BaW2O6(SeO3) (P21); DFT (r2SCAN); average volume per atom 14 Å³/atom
Ca3ZnO (Pm-3m); DFT (r2SCAN); average volume per atom 22 Å³/atom
CuPtF6 (P-1); r2SCAN+U; bulk modulus B0 46 GPa
AgCdGaTe3 (Cc); r2SCAN+rVV10; magnetic moment 0.0 μB per atom
anticotunnite sodium sulfide; r2SCAN+rVV10; magnetic moment 0.0 μB per atom
FeB-type YNi (Pnma); DFT (r2SCAN); average volume per atom 20 Å³/atom; vs measured: volume = 20.34 Å³/atom (diffraction)
α-barium pyrophosphate; DFT (r2SCAN); magnetic moment 0.0 μB per atom
TlI-type tin monosulfide; AFQMC on cohesion (with the RPA's size correction); AFQMC cohesive energy 3.732 eV per atom; fraction of the cohesive energy due to electron correlation 56 %; vs measured: SnS (Pnma): cohesive energy = 682 kJ/mol (heats of formation)
Ag2HgGeO4 (Fmm2); HSE06 with spin-orbit coupling; calculated band-gap energy 0.7 eV
FeC2O4·2H2O (C2/c); r2SCAN+rVV10; D_calc 2.54 g/cm³; energy relative to the most stable decomposition products 46 meV per atom; cohesive energy 4.78 eV per atom
zircon-type scandium arsenate (I41/amd); DFT (r2SCAN); D_calc 4.41 g/cm³; energy relative to the most stable decomposition products -117 meV per atom; cohesive energy 5.51 eV per atom
Ba6N3Br2F (P-3m1); derived from diffusion Monte Carlo on cohesion (with LDA's fixed nodes) and from the RPA on formation and cohesion (on r2SCAN's orbitals); RPA underestimate of E_coh 0.18 eV per atom